Cd2MnTe3 (Cm), +3% uniaxial strain along [010] by PBEsol+U => maximum spin magnetic moment on a single atom 4.491 μ_B
FePt intermetallic (Pm-3m, No. 221) by PBEsol (remark: not the ground state) => maximum spin magnetic moment on a single atom 2.969 μ_B [lab value: FePt (CuAuI type, P4/mmm): ordered moment = 2.8 μB (for Fe, 300 K, atomically ordered)]
Na2CoGeO4 (Pmn21, No. 31), spin-polarized, FM by PBEsol => maximum spin magnetic moment on a single atom 2.421 μ_B [lab value: Na2CoGeO4 (phase not stated): ordered moment = 3 μB (for Co, 1.2 K)]
La2NiGeO6 (R-3, No. 148) by PBE+U => maximum spin magnetic moment on a single atom 1.780 μ_B
LiAsCr4O8 (Imm2, No. 44) by PBE => maximum spin magnetic moment on a single atom 2.669 μ_B
β-MnO2 (P42/mnm), -1.5% biaxial strain in the (001) plane, other dimensions held by LDA+U => maximum spin magnetic moment on a single atom 2.442 μ_B [lab value: unstrained MnO2 (rutile, P42/mnm): ordered moment = 2.34 μB (for Mn, neutron scattering)]
CoNbMo2O10 (cobalt niobium molybdenum oxide) (P4mm, No. 99) by optB88-vdW => maximum spin magnetic moment on a single atom 2.710 μ_B
Zn2V3FeO8 (zinc vanadium iron oxide) (C2/m, No. 12) by PBE+U => maximum spin magnetic moment on a single atom 4.280 μ_B
BaMn3SnO9 (barium manganese tin oxide) (P-6c2, No. 188) by r2SCAN => maximum spin magnetic moment on a single atom 2.880 μ_B
MnNiF4 (manganese nickel fluoride) (Cmmm, No. 65) by PBE0 => maximum spin magnetic moment on a single atom 4.622 μ_B
Li2Eu2Hg intermetallic (P4/mbm, No. 127) by PBE+U => maximum spin magnetic moment on a single atom 6.860 μ_B
AgCrS2 (silver chromium sulfide) (R3m, No. 160), under uniaxial strain of +1.5% in the [1-100] direction, other dimensions fixed by PBEsol => maximum spin magnetic moment on a single atom 2.846 μ_B, ΔE vs. the undeformed cell 1.404 meV per atom, axial stress under uniaxial loading (tensile positive) 1.864 GPa [lab value: unstrained AgCrS2 (R3m): ordered moment = 2.66 μB (for Cr, 1.5 K, neutron powder diffraction)]
Na4IrO4 (sodium iridium oxide) (I4/m, No. 87), ε_[110] = -3.6%, uniaxial by LDA => maximum spin magnetic moment on a single atom 1.564 μ_B, D(E) averaged from about 0.2 eV below to about 0.2 eV above EF 0.464 states/eV per atom, spin polarization around the Fermi energy -5.93 %, ΔE vs. the undeformed cell 6.272 meV per atom, axial stress under uniaxial loading (tensile positive) -4.448 GPa
SrCa3V2O9 (strontium calcium vanadium oxide) (P-3m1, No. 164) by r2SCAN => maximum spin magnetic moment on a single atom 0.000 μ_B
FeBr3 (R-3) by rVV10 => maximum spin magnetic moment on a single atom 3.596 μ_B [lab value: ordered moment = 4.9 μB (single crystal, for Fe, 4.8 K, single-crystal neutron diffraction)]
La2MnTi3O10 (lanthanum manganese titanium oxide) (I-4m2, No. 119) by PBEsol => maximum spin magnetic moment on a single atom 4.365 μ_B
K2FeGaF7 (potassium iron gallium fluoride) (Imma, No. 74) by PBE+U => maximum spin magnetic moment on a single atom 3.790 μ_B
CdMnSSe (R3m) by r2SCAN => maximum spin magnetic moment on a single atom 4.323 μ_B
NiPS3 (C2/m, No. 12) by rVV10 => maximum spin magnetic moment on a single atom 1.178 μ_B [lab value: ordered moment = 1.05 μB (monoclinic layered honeycomb, for Ni, quoted from earlier experiment)]
WReSe3Te (Imm2) by PBE+D3(BJ) => maximum spin magnetic moment on a single atom 0.465 μ_B
joegoldsteinite (MnCr2S4) by LDA+U (remark: not the ground state) => maximum spin magnetic moment on a single atom 4.205 μ_B [lab value: ordered moment = 4.7 μB (powder, for Mn, 4.2 K, neutron diffraction)]
Ba2ZnReO6 (barium zinc rhenium oxide) (Fm-3m, No. 225) by PBE => maximum spin magnetic moment on a single atom 0.733 μ_B
NbVO4 (niobium vanadium oxide) (Cmmm, No. 65) by optB86b-vdW (remark: not the ground state) => maximum spin magnetic moment on a single atom 1.328 μ_B
ilmenite-type MnNiO3, (11-20) plane strained biaxially by -2.4%, remaining dimensions unchanged by PBE+U => maximum spin magnetic moment on a single atom 2.847 μ_B [lab value: unstrained MnNiO3 (R-3): ordered moment = 2.2 μB (for Mn, neutron diffraction)]
MnNi7O8 (manganese nickel oxide) (Fm-3m, No. 225) by PBE+U => maximum spin magnetic moment on a single atom 4.550 μ_B
LiFePO4 (Pnma, No. 62), biaxially strained by +0.5% in the (001) plane by LAK => maximum spin magnetic moment on a single atom 3.679 μ_B [lab value: unstrained LiFePO4 (olivine, Pnma): ordered moment = 3.93 μB (single crystal, for Fe, 10 K, single-crystal neutron diffraction)]
FeV2O3F6 (C2, No. 5) by r2SCAN => maximum spin magnetic moment on a single atom 4.220 μ_B
LiMnGe2O6 (C222, No. 21) by r2SCAN => maximum spin magnetic moment on a single atom 3.640 μ_B
LuZn4FeO7 (lutetium zinc iron oxide) (P63/mmc, No. 194) by PBE+U => maximum spin magnetic moment on a single atom 4.320 μ_B
Sr5Mn2CrO10 (I4/mmm) by r2SCAN => maximum spin magnetic moment on a single atom 3.520 μ_B
NiN6H12O4 (C2/m, No. 12), ε_[010] = +1.2%, uniaxial by r2SCAN+rVV10 => maximum spin magnetic moment on a single atom 1.572 μ_B, ΔE vs. the undeformed cell 0.004 meV per atom, axial stress under uniaxial loading (tensile positive) 0.405 GPa
Fe2HfTiO6 (iron hafnium titanium oxide) (R3, No. 146) by PBE+U => maximum spin magnetic moment on a single atom 3.681 μ_B